Calculations on the point defect C_P in Ir1 P1 Te1 in No. 14 (1 out of 8) with r²SCAN yield an a of 6.267 Å, a lattice parameter b of 6.036 Å, a lattice constant c of 6.208 Å, an average bond length at the dopant site (4 nearest neighbors) of 2.278 Å and a relative variation of the volume per atom of -2.081 %.

With r²SCAN, we obtain for the point defect I_Te in Au1 Rb1 Te1 in No. 194 (1 out of 8) an a of 4.828 Å, a lattice constant c of 10.32 Å, an average bond length at the dopant site (3 nearest neighbors) of 3.251 Å and a relative variation of the volume per atom of 2.495 %.

Calculations on vanadium on the Ta site (site 1 of 2) in Mo1 Si10 Ta2 W2 in No. 42 (1 out of 6) with r²SCAN yield an a of 4.566 Å, a lattice parameter b of 7.908 Å, a lattice constant c of 22.78 Å, an average bond length at the dopant site (10 nearest neighbors) of 2.592 Å and a relative variation of the volume per atom of -0.869 %.

Experimentally, AgAlSe2 (I-42d) has a = 5.968 Å. With r²SCAN, we obtain for chalcopyrite silver aluminum diselenide an a of 6.003 Å and a lattice constant c of 10.93 Å.